| Crystal | Symmetry | System | Method | Remark | Result | measured |
|---|---|---|---|---|---|---|
| ZrSiO4 | I-4m2 | - | PBEsol | - | calculated min. direct gap 3.482 eV | - |
| Ag | R-3m | uniaxial strain ε = +1.5% along [1-100] | PET-OMAD-S (machine-learned potential) | - | mean atomic volume 16.7 Å³ per atom | unstrained Ag (Fm-3m): volume = 16.87 Å³/atom (diffraction) |
| Nb2Fe2SrO9 | Aea2 | - | PBE+U | - | unit cell dimension a 5.559 Å; unit-cell parameter b 26.21 Å; cell length c 5.566 Å | - |
| HfO2 | Pca2_1 | under biaxial strain of +3% in the (001) plane | LDA | - | average electron effective mass 1.77 mₑ | - |
| La3Ni2Ge3 | Cmcm | - | PBE | - | formation energy -0.72 eV atom⁻¹ | - |
| Ni2SiO4 | Fd-3m | under biaxial strain of +2.4% in the (111) plane | AM05 | - | maximum site-projected spin moment 1.552 μ_B | unstrained Ni2SiO4 (Pnma): ordered moment = 2.03 μB (for Ni, 2 K, neutron powder diffraction) |
| Zn7S4Se3 | R3m | ordered R3m structure with 29% unlike-atom pairs | r2SCAN+D4 | doubtful: it includes the strain energy of another functional's geometry | formation energy -0.93 eV atom⁻¹ | - |
| Y6ScInN8 | R-3m | -2% biaxial strain in the (10-10) plane | PET-OMat-S (machine-learned potential) | - | E_strained − E_unstrained 12.63 meV atom⁻¹; average of the two in-plane principal stresses (tension taken as positive) -7.409 GPa | - |
| TaNbVN3 | Pm | -1.2% biaxial strain in the (100) plane | PBE | - | density of states N(E) averaged over approximately EF ± 0.4 eV 0.149 states/eV per atom; E_strained − E_unstrained 6.988 meV atom⁻¹; average of the two in-plane principal stresses (tension taken as positive) -9.027 GPa | - |
| Sc6Se2Te7 | C2/m | - | rSCAN | - | calculated min. direct gap 1.508 eV | - |
| B2 RuTi | Pm-3m | - | WC | - | mean atomic volume 14.2 Å³ per atom | volume = 14.47 Å³/atom (diffraction) |
| ferroelectric TaLiO3 | R3c | under biaxial strain of -4.5% in the (0001) plane | PBEsol | - | unit cell dimension a 4.913 Å; cell length c 14.19 Å; crystal density 7.922 g/cc; mean nearest-neighbour distance 1.910 Å; minimum first-shell distance around Li 1.937 Å; longest Li bond length in the first coordination shell 2.193 Å | unstrained TaLiO3 (3m, R3c): density = 7.45 g/cm³ (single crystal); unstrained TaLiO3 (R3c): a = 5.154, c = 13.781 Å (single crystal, 298 K, congruent composition) |
| Cu3AuGe4 | P2/m | - | PBEsol | - | mean atomic volume 16.2 Å³ per atom | - |
| PdPt | Fd-3m | - | PET-MAD-S 1.6 (machine-learned potential) | - | mean atomic volume 15.1 Å³ per atom | - |
| AlBi2Pd3I2 | I-4m2 | pressure: 1.5 GPa | PBE+D3(BJ) | - | calculated bandgap 0.00 eV | - |
| BaSrTi2O6 | Fm-3m | - | PBE | - | unit cell dimension a 7.969 Å; crystal density 5.468 g/cc; mean nearest-neighbour distance 2.157 Å | - |